Simulation summary

Task: estimate the MACE-MPA-0 (machine-learned potential) result for AgAlSiSe4 (space group I-4).
Answer: G_Hill 14.07 GPa, isotropic Young's modulus in the Voigt–Reuss–Hill (VRH) scheme 36.82 GPa, stiffness matrix element C11 49.99 GPa, stiffness matrix element C12 17.64 GPa, stiffness matrix element C13 27.99 GPa and stiffness matrix element C33 40.84 GPa

Q: What does PET-OMAD-S (machine-learned potential) give for digallium triselenide (Ga₂Se₃) (space group I4₁md) (+1.2% biaxial strain in the (001) plane)?
A: The V/N is 28 Å^3/atom.
In the lab, unstrained Ga2Se3 (Cc) shows a volume of 24.56 Å³/atom (diffraction).

Q: What does EAM (force field) give for AgCu (space group P4/mmm)?
A: The stiffness matrix element C44 is 56.21 GPa, the Poisson's ratio (Voigt–Reuss–Hill average) is 0.369, the polycrystalline longitudinal sound velocity is 4.118 km/s, the polycrystalline shear wave velocity is 1.877 km/s and the Debye temperature Θ_D from the average sound velocity is 255.9 K.

Task: estimate the WC result for Al₃PAsSb (space group C222).
Answer: harmonic average of the effective mass of holes over crystal directions 0.240 mₑ

Q: What does GGA-PBEsol give for EuCu₂Sn₂ (space group C2/m) (on the lattice of CaCu2Sn2)?
A: The average nearest-neighbor distance ⟨d_NN⟩ is 2.666 Å and the mean distance d_avg of the 16 nearest atoms from the Eu site is 3.419 Å.

Task: estimate the PET-OMat-S (machine-learned potential) result for niningerite (magnesium sulphide).
Answer: V/N 18 Å^3/atom
In the lab, MgS (Fm-3m) shows a volume of 17.61 Å³/atom (diffraction).

Q: What does LDA give for CaZnGeSe4 (space group I-4)?
A: The calculated minimum direct band gap is 1.425 eV.

Q: What does GGA-PBEsol give for MoWNi8 (space group P4/m)?
A: The bulk modulus B is 258 GPa.